crystal	symmetry	system	theory	remark	highest Γ-point phonon frequency [cm-1]	measured
TiAlN2	P-4m2	-	GGA-PBE	without LO-TO splitting	644	-
CuSc	Pm-3m	on the lattice of YCu	PET-OMat-S (machine-learned potential)	without LO-TO splitting	119	-
Cu2NbTi	P-6m2	-	SevenNet-0 (machine-learned potential)	without LO-TO splitting	230	-
SnPdMgLi	F-43m	-	PET-OMAD-S (machine-learned potential)	without LO-TO splitting	344	-
B2AsSb	P-4m2	at 8 GPa	GGA-PBEsol	without LO-TO splitting	718	-
cubic tantalum(IV) carbide	-	at 4 GPa	DFT-LDA	without LO-TO splitting	580	-
Al3P2Sb	Imm2	-	GGA-PBEsol	without LO-TO splitting	428	-
Pb3La	Pm-3m	-	PBE+D3(BJ)	without LO-TO splitting	120	-
wurtzite zinc telluride	P63mc	-	GGA-PBEsol	without LO-TO splitting	184	ZnTe (zinc blende, F-43m): highest zone-centre phonon = 177 cm⁻¹ (single crystal, 300 K, off-resonance Raman)
TaWMoAl	F-43m	-	SevenNet-l3i5 (machine-learned potential)	without LO-TO splitting	285	-
scheelite-type strontium molybdate(VI)	I41/a	-	PET-OMAD-S (machine-learned potential)	without LO-TO splitting	872	highest zone-centre phonon = 886 cm⁻¹ (powder, FT-Raman)
Al2GaP3	I-4m2	-	GGA-PBEsol	without LO-TO splitting	448	-